Simulation summary

formula, symmetry, system, measured, theory, remark, highest Γ-point phonon frequency [cm-1]
orthorhombic RuTi₂Si₂, "Immm, No. 71", "+1.6% biaxial strain in the (001) plane, other dimensions held", -, r²SCAN, without LO-TO splitting, 466
rhombohedral Pt₃Se₂, "R32, No. 155", -, -, MACE-MPA-0 (machine-learned potential), without LO-TO splitting, 155
tetragonal InPt₅P, "P4/mmm, No. 123", -, -, HSE, without LO-TO splitting, 335
tetragonal TlBa₂O₃Br, "P4/nmm, No. 129", -, -, MACE-MPA-0+D3(BJ) (machine-learned potential), without LO-TO splitting, 478
orthorhombic Au₂NaPSe₄, "I222, No. 23", at 1.5 GPa, -, PET-OMat-S (machine-learned potential), without LO-TO splitting, 405
Sr3Bi2O8, R-3m, -, -, GGA-PBEsol, without LO-TO splitting, 716
cubic InPd₃, "Pm-3m, No. 221", +1% uniaxial strain along [001], -, r²SCAN, without LO-TO splitting, 196
coloradoite (HgTe), -, at 8 GPa, "HgTe (zinc blende, F-43m): highest zone-centre phonon = 116 cm⁻¹ (film, 1.5 K, resonant Raman scattering)", GGA-PBEsol, without LO-TO splitting, 145